YCuZn4 (R3m) was studied in HSE, where its volume equals 17 Å³/atom. ScRhCu2 (I4/mmm, tetragonal) was studied in r²SCAN, where its volume equals 14 Å³/atom. SrPdCd (P-6m2, hexagonal) was studied in GGA-PBEsol, where its volume equals 25 Å³/atom. Within MACE-MPA-0 (machine-learned potential), MnCo2Sn (P4/mmm) is found to have a volume of 13 Å³/atom. As measured, MnCo2Sn (Fm-3m) has a volume of 13.57 Å³/atom (diffraction). Within r²SCAN-L, Mo4AuC2As (P-6m2) is found to have a volume of 14 Å³/atom. Sr4Ti3O10 (I4/mmm, tetragonal) (+1% (001) biaxial strain) was studied in r²SCAN+D3(BJ), where its volume equals 13 Å³/atom. Within GGA-PBEsol, Ga2GeO5 (Cmcm) is found to have a volume of 11 Å³/atom. Ta2Mo (Fmmm, orthorhombic) was studied in GGA-PBEsol, where its volume equals 17 Å³/atom.